Within MACE-MPA-0 (machine-learned potential), ordered Al0.75In0.25P0.75As0.25 (Amm2) is found to have a mean atomic volume of 22.6 Å^3/atom.

Experiment gives LaPb3 (Pm-3m) a volume of 29.52 Å³/atom (diffraction). AuCu3-type LaPb3 was studied in PBE, where its mean atomic volume equals 30.8 Å^3/atom.

BeCoGeNi (F-43m) was studied in MACE-MPA-0 (machine-learned potential), where its mean atomic volume equals 10.5 Å^3/atom.

Within PBE, HfZr2CN2 (I4mm) is found to have a mean atomic volume of 12.3 Å^3/atom.

ordered Ba0.5Sr0.5ZrO3 (Fm-3m) was studied in MACE-MPA-0 (machine-learned potential), where its mean atomic volume equals 15.1 Å^3/atom.

Measurements on O2Zr (P42/nmc) find a volume of 11.13 Å³/atom (diffraction). Within BLYP, t-O2Zr is found to have a mean atomic volume of 12.0 Å^3/atom.

When C (P63/mmc) is measured, the volume is 8.82 Å³/atom (diffraction). graphite (C) (P63/mmc) was studied in LDA, where its mean atomic volume equals 8.6 Å^3/atom.

Within PBE, Cd2SeTe (R3m) is found to have a mean atomic volume of 32.9 Å^3/atom.